{"compound": "Nb4Co3Ir", "space_group": "No. 6", "method": "GGA-PBEsol", "remark": "doubtful: it relaxed to a cell whose proportions differ from the given one's by over 8%", "density of states N(E) averaged over approximately E_F ± 0.4 eV [states/eV per atom]": 0.814, "mixing energy relative to NbCo and NbIr in the Pnma structure [meV atom⁻¹]": 23.53}
{"compound": "Zr3TiNi4Ge4", "space_group": "P-43m", "method": "GGA-PBEsol", "atomic volume [Å^3/atom]": 16.0}
{"compound": "BaPo", "space_group": "Fm-3m", "system": "(110) surface, 12.5 Å film", "method": "GGA-PBEsol", "CBM depth below vacuum [eV]": 2.72}
{"compound": "(11-20) Be6NiZn surface", "space_group": "No. 166", "system": "film thickness 5.5 Å", "method": "HSE", "E_vac − E_F [eV]": 5.04}
{"compound": "(010) Zn3SeTe2 surface", "space_group": "No. 9", "system": "film thickness 6.3 Å", "method": "r2SCAN+D4", "VBM depth below vacuum [eV]": 5.45}
{"compound": "(001) Zr2Ti2C3 surface", "space_group": "No. 12", "system": "film thickness 15.8 Å", "method": "MS-B86bl", "remark": "doubtful: it includes the strain energy of another functional's geometry", "surface energy per unit area [J m-2]": 2.05}
{"compound": "CaNb2O6", "space_group": "C2/m", "method": "GGA-PBEsol", "remark": "doubtful: the cells may differ in a second way, such as a distortion that only some of them made, so their differences needn't come from the stated change", "atomic volume [Å^3/atom]": 13.6, "experiment": "CaNb2O6 (Pbcn): volume = 12.41 Å³/atom (diffraction)"}
{"compound": "(110) B2NP surface", "space_group": "No. 26", "system": "film thickness 7.5 Å", "method": "HLE17", "CBM depth below vacuum [eV]": 4.83}
{"compound": "AgTeSe4", "space_group": "No. 13", "method": "HSE", "remark": "doubtful: it includes the strain energy of another functional's geometry", "formation energy from the elements [eV/atom]": 0.12}
{"compound": "LiCu3Cl4", "space_group": "I-42m", "method": "r²SCAN", "formation energy from the elements [eV/atom]": -0.93}
{"compound": "(101) Ti4CoGe3 surface", "space_group": "No. 140", "system": "film thickness 4.4 Å", "method": "HISS", "calculated E_gap [eV]": 0.00}
{"compound": "(001) Pb3SeTe2 surface", "space_group": "No. 71", "system": "film thickness 6.7 Å", "method": "MGGAC", "E_vac − E_F [eV]": 4.81}